| compound | space group | system | theory | remark | result | measured |
|---|---|---|---|---|---|---|
| V2Ba3O8 | R-3m | Sr on the Ba site (10-fold site), with 16.7% strontium | HSE06 hybrid DFT | - | computed maximum bandgap in the neighbourhood of the Fermi energy 5.475 eV; computed E_LUMO − E_HOMO 5.475 eV | undoped V2Ba3O8 (R-3m): band gap 3.57 eV (powder, UV-vis diffuse reflectance) |
| Sr2Rh4AgSb3 | P-4m2 | Pd substituting for Rh (site 1 of 3), 1 in 16 | PET-MAD-S 1.6 (machine-learned potential) | - | substitution energy -0.1 eV | - |
| Cd3BeMg2Te6 | P3m1 | neutral antisite Te on the Be sublattice, 48-atom host supercell, chemical potentials taken from the elemental phases | SCAN | doubtful: it includes the strain energy of another functional's geometry | ΔEf 1.3 eV | - |
| Mo2Si5C7 | R3m | In on the Mo site (site 2 of 2), with 25% indium | DFT-LDA | - | near-Fermi-level density of states (DOS, window half-width ≈ 0.4 eV) 0.219 states/eV per atom | - |
| Mn2Rb3Br7 | I4/mmm | (001) surface, 13.6-Å-thick slab | r2SCAN meta-GGA | not the ground state | CBM depth below vacuum 2.4 eV | - |
| PdF4 | I41md | Ir on the Pd site, substituted fraction x = 1/8 | r²SCAN+D3(BJ)-ATM | - | net spin magnetization integrated over the cell 1 Bohr magnetons; maximum atom-resolved spin moment 0.620 Bohr magnetons | - |
| Fe3Si | P63/mmc | (0001) surface, 8.1-Å-thick slab | vdW-DF-C09 | doubtful: it includes the strain energy of another functional's geometry | γ_surf 2.5 J m⁻² | - |
| Ta2O5 | Cmmm | - | HSE06 hybrid DFT | - | computed maximum bandgap in the neighbourhood of the Fermi energy 3.570 eV; computed E_LUMO − E_HOMO 3.570 eV | Ta2O5 (phase not stated): band gap 3.85 eV (crystalline) |
| CdI2 | P-3m1 | 2D form, number of layers: 3 | rVV10 | - | me* 0.44 m_0 | - |
| MgBaF4 | Cmc21 | (010) surface, 7.3-Å-thick slab | HSE06 hybrid DFT | - | γ_surf 0.3 J m⁻² | - |
| SmTlS2 | R-3m | Bi substituting for Sm, 1 in 7 | DFT (PBEsol) | - | substitution energy 3.6 eV | - |
| Ni2P2O7 | C2/m | (110) surface, 9.9-Å-thick slab | HSE06 hybrid DFT | not the ground state | computed band gap 4.4 eV | - |
| NbTi3Ge8 | C222 | neutral antisite Ge on the Ti sublattice (site 1 of 2), 24-atom host supercell, chemical potentials taken from the elemental phases | r2SCAN meta-GGA | - | ΔEf 4.4 eV | - |
| HfCa6O8 | Fm-3m | - | DFT (PBEsol) | - | mh* (harmonic average over directions) 1.266 m_0; shear modulus (VRH average) 72.94 GPa; isotropic Young's modulus in the Voigt–Reuss–Hill (VRH) scheme 178.8 GPa; elastic modulus C11 205.2 GPa; elastic modulus C12 60.15 GPa; elastic modulus C44 73.23 GPa | - |
| SrKBr3 | Cmcm | - | vdW-DF-C09 | - | me* 0.35 m_0 | - |
| PtTe | P63/mmc | Mn on the Pt site, substituted fraction x = 1/16 | r2SCAN meta-GGA | - | substitution energy -0.6 eV | - |
| Ir4Fe11Mn | Pm-3m | - | r2SCAN meta-GGA | - | near-Fermi-level density of states (DOS, window half-width ≈ 0.4 eV) 0.565 states/eV per atom; spin polarisation of the electronic states near the Fermi level -36.83 %; maximum atom-resolved spin moment 3.546 Bohr magnetons; Fe3Ir–Mn3Ir mixing energy (Fm-3m endmembers as reference) 20.51 meV/atom | - |
| Sr4Au2N | I4/mmm | neutral Au-on-Sr antisite (14-fold site), 35-atom cell | r2SCAN meta-GGA | - | greatest distance moved by any host atom 0.395 Å | - |
| Mg3Ta2TiOs6 | Cmmm | - | HSE06 hybrid DFT | - | ΔHf -0.2 eV atom⁻¹ | - |
| Al2HfSr3O9 | P-3m1 | - | DFT (PBEsol) | - | elastic modulus C33 269.5 GPa; elastic modulus C44 92.75 GPa; Poisson's ratio (Hill) 0.265 | - |
| SnTiMg2 | P4/mmm | neutral N in an interstitial position, 32-atom host supercell, chemical potentials taken from the elemental phases | r²SCAN+SOC | doubtful: it includes the strain energy of another functional's geometry | ΔEf -2.4 eV | - |
| NiTi3 | Cmcm | - | r2SCAN meta-GGA | - | V/N 15 A^3/atom | - |
| kesterite-type ZnCu2GeTe4 | - | In on the Ge site, substituted fraction x = 1/5 | PET-OMAD-S (machine-learned potential) | - | substitution energy -0.6 eV | - |
| Al4InSb5 | I-4m2 | - | r2SCAN meta-GGA | - | computed minimum direct band gap 1.362 eV | - |